Calculations on the L21 MnCo<sub>2</sub>Si (110) surface (film thickness 5.9 Å) with GGA-PBEsol yield a work function φ of 4.85 eV.
With DFT-LDA, we obtain for a nanosheet of 1T-TaS<sub>2</sub> (1-layer-thick film) a work function φ of 5.28 eV. In the lab, TaS2 (P-3m1) shows a work function of 5.2 eV.
With GGA-PBEsol, we obtain for the IrO<sub>2</sub> (100) surface (space group P4<sub>2</sub>/mnm, tetragonal) (film thickness 11.2 Å) a work function φ of 6.08 eV.
Calculations on the (010) surface of Ta3Mo2 (space group Fmmm) (4.6 Å film) with r2SCAN+rVV10 yield a work function φ of 4.75 eV.
Calculations on the hexagonal-diamond Ge (0001) surface (space group P6<sub>3</sub>/mmc, hexagonal) (16.7-Å-thick slab passivated with hydrogen) with GGA-PBE yield a work function φ of 4.26 eV.
Calculations on the (11-20) surface of HfNbW2C3 (space group R3m) (6.3 Å film) with GGA-PBE yield a work function φ of 3.77 eV.
With r2SCAN meta-GGA, we obtain for the VGeSi (110) surface (space group F222, orthorhombic) (film thickness 8.2 Å) a work function φ of 4.39 eV.
Calculations on a nanosheet of 4H-NbSe<sub>2</sub> (space group P-6m2, hexagonal) (2 layers thick) with r2SCAN meta-GGA yield a work function φ of 5.75 eV. Measurements on NbSe2 (P63/mmc) find a work function of 5.9 eV.
With GGA-PBE, we obtain for the (010) surface of Ni2GeSi (space group Pmn21) (10.8 Å film) a work function φ of 4.66 eV.
With GGA-PBE, we obtain for the HfZrN<sub>2</sub> (100) surface (space group Pmmn, orthorhombic) (film thickness 9.4 Å) a work function φ of 3.82 eV.
With GGA-PBEsol, we obtain for the CoPtSi<sub>4</sub> (11-20) surface (space group R-3m, rhombohedral) (film thickness 7.8 Å) a work function φ of 5.09 eV.
Calculations on the half-Heusler ScNiSb (110) surface (space group F-43m, cubic) (film thickness 6.4 Å) with GGA-PBEsol yield a work function φ of 4.06 eV.
Calculations on a nanosheet of WPI (space group P6<sub>3</sub>mc, hexagonal) (3 layers thick) with PBE+D3(BJ) (remark: doubtful) yield a work function φ of 3.10 eV.
Calculations on the (110) surface of TiVSi4 (space group F222) (4.1 Å film) with GGA-PBE yield a work function φ of 3.95 eV.
Calculations on the Ti<sub>2</sub>HfCN<sub>2</sub> (010) surface (space group Imm2, orthorhombic) (film thickness 4.3 Å) with GGA-PBEsol yield a work function φ of 2.81 eV.
Calculations on the ThCu<sub>2</sub> (11-20) surface (space group P6/mmm, hexagonal) (film thickness 10.8 Å) with GGA-PBEsol yield a work function φ of 3.78 eV.